Li2H2PCl [Pm] | PBEsol (remark: doubtful) | D(E) averaged from about 0.2 eV below to about 0.2 eV above E_F: 0.052 states/eV per atom
Ba₂PbP₂ [P4̄m2] | PBE | lowest zone-center optical phonon frequency (negative if imaginary): 33.34 cm⁻¹
Cr2O3 [R-3c], +0.5% biaxial strain in the (11-20) plane | rigid-ion Morse (force field) | V/N: 9.9 Å³/atom; vs experimental value: unstrained Cr2O3 (R-3c): volume = 9.64 Å³/atom (diffraction)
MgPbC2N4 [C2/m] | PET-OMAD-S (machine-learned potential) | Hill-averaged shear modulus G_H: 22.07 GPa | polycrystalline Young's modulus (Hill): 60.01 GPa
CuHg₄As₃ [P6̄m2] | PET-OMat-S (machine-learned potential) | V/N: 24.0 Å³/atom
TaBi₂SbO₁₀ [P4mm], same cell size and shape as TaNb₂SbO₁₀ | PBE | D(E) averaged from about 0.4 eV below to about 0.4 eV above E_F: 0.176 states/eV per atom
double perovskite barium iron molybdenum oxide [Fm3̄m], at 6 GPa | PBE | total magnetic moment per atom: 0.40 Bohr magnetons per atom; vs experimental value: Ba2FeMoO6 (Fm-3m) at ambient pressure: saturation moment per atom = 0.39 μB (powder, 5 K, SQUID magnetometry at 5 T)
Fe2CoPt5 [P4/mmm], on the lattice of Fe2CoNi5 | PBEsol | total magnetic moment per atom: 0.93 Bohr magnetons per atom
2H-copper indium oxide [P6₃/mmc], -2.4% (0001) biaxial strain | LDA | lowest zone-center optical phonon frequency (negative if imaginary): 38.45 cm⁻¹
Cd5Zn3Te8 [Cm] | PBE | V/N: 33.6 Å³/atom
TiPS₃ [R3̄], +1% (0001) biaxial strain | LDA | D(E) averaged from about 0.2 eV below to about 0.2 eV above E_F: 0.542 states/eV per atom | spin polarisation in the vicinity of the Fermi level: 9.91 % | max. atomic spin moment m_s: 0.359 Bohr magnetons
MoNbCN [R3m] | r2SCAN | D(E) averaged from about 0.2 eV below to about 0.2 eV above E_F: 0.372 states/eV per atom | average band velocity magnitude at E_F: 5.398 10⁵ m/s
HgCl (mercury monochloride) [Fm3̄m] | rev-vdW-DF2 | D(E) averaged from about 0.2 eV below to about 0.2 eV above E_F: 0.591 states/eV per atom | average band velocity magnitude at E_F: 5.833 10⁵ m/s | relative total energy (I4/mmm phase taken as zero): 299.3 meV atom⁻¹
CdCo2Zn7O10 [P3m1] | PBE+U | theoretical lowest unoccupied minus highest occupied band energy on the Brillouin-zone sampling grid (can exceed the band gap, 0 if smaller than 0.1 eV): 0.00 eV
Re₃Co₅ [Pmm2], under biaxial strain of +2.4% in the (010) plane, other dimensions fixed | PBEsol | D(E) averaged from about 0.2 eV below to about 0.2 eV above E_F: 1.044 states/eV per atom | spin polarisation in the vicinity of the Fermi level: -24.06 % | max. atomic spin moment m_s: 1.403 Bohr magnetons | mean in-plane stress σ_∥ (positive = tensile): 14.86 GPa
Ga₂AlBN₄ [Pm] | PBEsol | shortest N–neighbor distance in the first coordination shell: 1.570 Å | distance from N to its farthest first-shell neighbor: 1.937 Å
tetragonal BiOBr [P4/nmm] | LDA | V/N: 19.8 Å³/atom; vs experimental value: volume = 20.64 Å³/atom (diffraction)
GeHf₂O₆ [C222], at 2 GPa | PBEsol | distance from O to its farthest first-shell neighbor: 1.922 Å | ΔV/V_0: -2.431 %
SiO₂ (silicon(IV) oxide) [C2], under biaxial strain of +2% in the (001) plane, other dimensions fixed | LDA | strain energy: 4.995 meV atom⁻¹ | mean in-plane stress σ_∥ (positive = tensile): 2.391 GPa
zinc-blende GaN [F-43m] | PBEsol | average ε_∞: 5.951; vs experimental value: electronic permittivity = 5.35 (zinc blende, single crystal, 300 K)
CuBr2 [P21/c] | PBE | D(E) averaged from about 0.2 eV below to about 0.2 eV above E_F: 0.641 states/eV per atom
Lu₂AgTl [Fm3̄m], at 4.5 GPa | PET-MAD-S 1.6 (machine-learned potential) (remark: without LO-TO splitting) | ω_max(Γ): 116 cm⁻¹
K₄BiNbCl₁₂ [R3̄m] | PBEsol | E_form: -1.56 eV per atom
Ni₂Ag₃Cu₂Ga [Pmmm], at 9 GPa | PBEsol | D(E_F): 0.267 states/eV per atom
HfTi₃O₈ [Pm], -2% (001) biaxial strain | PET-OMAD-S (machine-learned potential) | strain energy: 2.041 meV atom⁻¹ | mean in-plane stress σ_∥ (positive = tensile): -0.891 GPa
In₃AlAs₄ [Cm], strained +2.25% in shear between [001] and [010] | GW (G₀W₀@PBE) | theoretical bandgap: 0.91 eV
W3NbS4Se4 [P-6m2] | MACE-MPA-0 (machine-learned potential) (remark: doubtful: it includes the strain energy of another functional's geometry) | E_form: -0.70 eV per atom
Mg₂SiO₄ (dimagnesium silicate) [P3̄m1], +2% axial strain in the [0001] direction | PBEsol | electron band mass: 0.40 m₀
Pb₃HfZr₂O₉ [P4/mmm] | RPBE (remark: doubtful: it includes the strain energy of another functional's geometry) | E_form: -2.30 eV per atom
MgZnGa₄O₈ [F4̄3m] | LDA | theoretical smallest valence-to-conduction band gap at the same k-point: 2.704 eV; vs experimental value: Zn0.5Mg0.5Ga2O4 (alloy, spinel, Fd-3m): optical gap = 4.75 eV (single crystal, 298 K, direct, from α² extrapolation, optical absorption)
CoRu₂Ni [Cm] | PBE (remark: doubtful: it includes the strain energy of another functional's geometry) | E_form: 0.14 eV per atom
CdHgZn₃Te₅ [Cc] | PET-OMAD-S (machine-learned potential) | transverse elastic wave velocity in the polycrystal: 1.705 km s⁻¹ | elastic Debye temperature θ_D: 182.1 K